{"formula": "tetragonal TiCu2Al3", "sg": "P4/mmm, No. 123", "xc": "rSCAN", "V/N [A^3/atom]": 13.9}
{"formula": "rhombohedral Cs2RbGaF6", "sg": "R-3, No. 148", "xc": "SevenNet-0 (machine-learned potential)", "V/N [A^3/atom]": 20.3}
{"formula": "tetragonal beryllium monoxide", "sg": "I4/m, No. 87", "xc": "DFT-PBEsol", "V/N [A^3/atom]": 8.0, "experiment": "BeO (P63mc): volume 6.90 Å³/atom (diffraction)"}
{"formula": "tetragonal CaAlYZn", "sg": "P4mm, No. 99", "xc": "DFT-PBEsol", "V/N [A^3/atom]": 23.2}
{"formula": "rhombohedral platinum trifluoride", "sg": "R-3c, No. 167", "xc": "MACE-MPA-0 (machine-learned potential)", "remark": "doubtful: it relaxed to a cell whose proportions differ from the given one's by over 8%", "V/N [A^3/atom]": 15.1}
{"formula": "orthorhombic Ti2VMoN2", "sg": "Imm2, No. 44", "case": "-3% strain applied along the [001] axis", "xc": "optPBE-vdW", "V/N [A^3/atom]": 11.9}
{"formula": "orthorhombic HfV3N2", "sg": "Amm2, No. 38", "xc": "SevenNet-l3i5 (machine-learned potential)", "V/N [A^3/atom]": 11.8}
{"formula": "hexagonal Ti2SnN", "sg": "P6_3/mmc, No. 194", "xc": "HSE12s", "V/N [A^3/atom]": 14.2}
{"formula": "tetragonal FrCsAt2", "sg": "P4/mmm, No. 123", "xc": "PET-MAD-S 1.6 (machine-learned potential)", "V/N [A^3/atom]": 58.6}
{"formula": "tetragonal Ti3Cu4", "sg": "I4/mmm, No. 139", "case": "+1% strain applied along the [001] axis", "xc": "DFT-r2SCAN", "V/N [A^3/atom]": 13.7, "experiment": "unstrained Ti3Cu4 (I4/mmm): volume 13.86 Å³/atom (diffraction)"}
{"formula": "trigonal BaBiSbO6", "sg": "P312, No. 149", "xc": "DFT-r2SCAN", "V/N [A^3/atom]": 16.7}
{"formula": "V2W", "sg": "Fmmm", "xc": "DFT-PBEsol", "V/N [A^3/atom]": 13.8}
{"formula": "Na2Ag3F4Br", "sg": "Cm", "xc": "DFT-HSE06", "V/N [A^3/atom]": 17.3}
{"formula": "hexagonal yttrium disilicide", "xc": "DFT-HSE06", "V/N [A^3/atom]": 18.9, "experiment": "volume 17.53 Å³/atom (diffraction)"}
{"formula": "tetragonal AgCuGa2", "sg": "I-4m2, No. 119", "xc": "DFT-PBEsol", "V/N [A^3/atom]": 15.0}
{"formula": "rhombohedral MgB2GeO6", "sg": "R-3, No. 148", "case": "(11-20) plane strained biaxially by +3%", "xc": "DFT-PBEsol", "V/N [A^3/atom]": 9.2}
{"formula": "Sr2CdBr6", "sg": "P-31m", "case": "at 1.5 GPa", "xc": "rVV10", "V/N [A^3/atom]": 32.0}
{"formula": "trigonal Mg5ZnTe6", "sg": "P-31m, No. 162", "case": "+2% strain applied along the [0001] axis", "xc": "DFT-HSE06", "V/N [A^3/atom]": 26.0}
{"formula": "KBr3", "sg": "P-1", "xc": "PET-OMAD-S (machine-learned potential)", "V/N [A^3/atom]": 36.8}
{"formula": "tetragonal Ag2ZnGeTe4", "sg": "I-42m, No. 121", "xc": "PET-OMat-S (machine-learned potential)", "V/N [A^3/atom]": 31.6}
{"formula": "monoclinic Ba2ZnO2Br2", "sg": "C2/m, No. 12", "xc": "MACE-MPA-0 (machine-learned potential)", "V/N [A^3/atom]": 26.1}
{"formula": "rhombohedral Al5N2As3", "sg": "R3m, No. 160", "xc": "DFT-r2SCAN", "V/N [A^3/atom]": 17.4}
{"formula": "orthorhombic ordered Nb0.5Ta0.5W2", "sg": "Cmmm, No. 65", "xc": "LAK", "V/N [A^3/atom]": 17.0}
{"formula": "monoclinic Li2Ga2S3Se", "sg": "C2, No. 5", "xc": "PET-OMat-S+D3(BJ) (machine-learned potential)", "V/N [A^3/atom]": 20.3}